When half-Heusler AuScSn in F-43m is calculated with PBEsol, the volume is 22.0 Å³/atom. Measurements on it find a volume of 22.04 Å³/atom (diffraction).
We ran r²SCAN on corundum-type indium sesquioxide (remark: doubtful: it includes the strain energy of another functional's geometry) and found that its energy of formation is -1.82 eV/atom. Experiment gives In2O3 (R-3c) a formation enthalpy of -925.92 kJ/mol (α, 298 K).
We ran r2SCAN+rVV10 on rock salt tin monophosphide and found that its density of states within about 0.2 eV of the Fermi level is 0.314 states/eV per atom and its mean Fermi velocity is 13.98 10⁵ m/s.
We ran PBE on LaYO3 in P3m1 (-1.5% biaxial strain in the (10-10) plane, other dimensions held) and found that its calculated smallest direct gap is 4.456 eV.
When Al6Cu2Rh in I4/mmm (at 3 GPa) is calculated with PET-MAD-S 1.6 (machine-learned potential), the volume is 15.8 Å³/atom.
When WMoSe3S in P3m1 is calculated with PET-OMat-S (machine-learned potential) (remark: doubtful: it includes the strain energy of another functional's geometry), the energy of formation is -0.64 eV/atom.
When MgO2Sn in P4/nmm is calculated with LDA, the calculated band gap is 1.62 eV.
When MoN5Ta2W2 in P3m1 (+1.6% biaxial strain in the (0001) plane) is calculated with PBEsol, the lattice constant a is 2.931 Å, the lattice constant c is 14.14 Å, the density is 14.13 g/cm³, the mean distance to the nearest neighbour is 2.192 Å, the shortest distance from W to its first shell of neighbours is 2.164 Å and the longest distance from W to its first shell of neighbours is 2.214 Å.
When CoCu3Fe2Pt2 in Pmm2 is calculated with EAM (force field), the bulk modulus is 157 GPa.
We ran RPBE on CWZr in P3m1 and found that its calculated band gap is 0.00 eV.
We ran HSE06@PBE on a free-standing 2D crystal of Hf3SSe5 (+1.6% biaxial strain in its plane) and found that its ionization energy is 6.28 eV.
When AlInN2 in P3m1 is calculated with HSEsol, the calculated band gap is 2.05 eV. Measurements on Al0.5In0.5N (alloy, wurtzite, P63mc) find an optical gap of 2.56 eV (film, sputtered on sapphire, degenerate n-type 10^20-10^21 cm-3, Burstein-Moss shifted).